{"compound": "CFN", "space_group": "P4/nmm", "method": "r2SCAN+D3(BJ)", "me* [m0]": 0.71}
{"compound": "Ag2Au4Y", "space_group": "I4/mmm", "system": "biaxial ε∥ = -2%, (001) plane", "method": "PET-MAD-S 1.6 (machine-learned potential)", "E(ε) − E(0) [meV per atom]": 9.040, "average in-plane stress (tensile positive) [GPa]": -3.836}
{"compound": "NiAu6V", "space_group": "P4/mmm", "method": "DFT-r2SCAN", "lattice constant a [Å]": 4.035, "unit cell dimension c [Å]": 8.094, "volumetric mass density [g/cm^3]": 16.27, "mean nearest-neighbor separation [Å]": 2.833}
{"compound": "Fe2CsSb2", "space_group": "I4/mmm", "method": "PBEsol+DMFT", "highest long-lived on-site d-electron moment in the paramagnetic (PM) phase [μB]": 1.821, "max. d-shell μ_inst [μB]": 2.335}
{"compound": "WC-type NbN", "space_group": "P-6m2", "system": "strained +3% in shear between [0001] and [11-20]", "method": "DFT-HSE06", "calculated band gap [eV]": 0.0, "observed": "unstrained NbN (Fm-3m): band gap 0 eV (a metal, no gap)"}
{"compound": "ordered In0.6Al0.4P", "space_group": "C2/m", "system": "biaxial ε∥ = +2.4%, (001) plane", "method": "DFT-r2SCAN", "mean atomic volume [Å³ per atom]": 19}
{"compound": "Al4Co5Ge", "space_group": "P4/mmm", "system": "↑↓↑↓ spin stacking of (100) planes", "method": "DFT-PBEsol", "magnetic moment [μB/atom]": 0.0}
{"compound": "Sn2HfGeO8", "space_group": "Cmmm", "method": "DFT-r2SCAN", "me* [m0]": 0.30}